DFT results

According to DFT-PBEsol, rhombohedral MnMoCr2 (R-3m) (remark: doubtful) has a ρ of 8.706 g/cc, a mean nearest-neighbour distance of 2.508 Å, an a of 4.097 Å, a cell parameter along the c axis of 10.03 Å and a mean Mn-site bond distance (CN = 8) of 2.509 Å. At the Stillinger-Weber (force field) level, tetragonal Zn2TeSe (P-4m2) shows a volume of 25.6 A^3/atom. According to PET-OMat-S (machine-learned potential), hexagonal ScTeH (P-6m2) has a c44 of 65.12 GPa, a VRH Poisson's ratio of 0.195, a polycrystalline longitudinal sound velocity of 5.088 km s⁻¹, an isotropic aggregate VS of 3.133 km s⁻¹ and an elastic Debye temperature θD of 402.2 K. According to DFT-r2SCAN, 3R-silver indium oxide ([11-20] axis strained by +2%, remaining dimensions unchanged) (remark: without LO-TO splitting) has a top zone-centre optical mode of 596 1/cm. Measurements on unstrained AgInO2 (3-layer polytype, R-3m) find a highest zone-centre phonon of 614 cm⁻¹ (powder, Raman).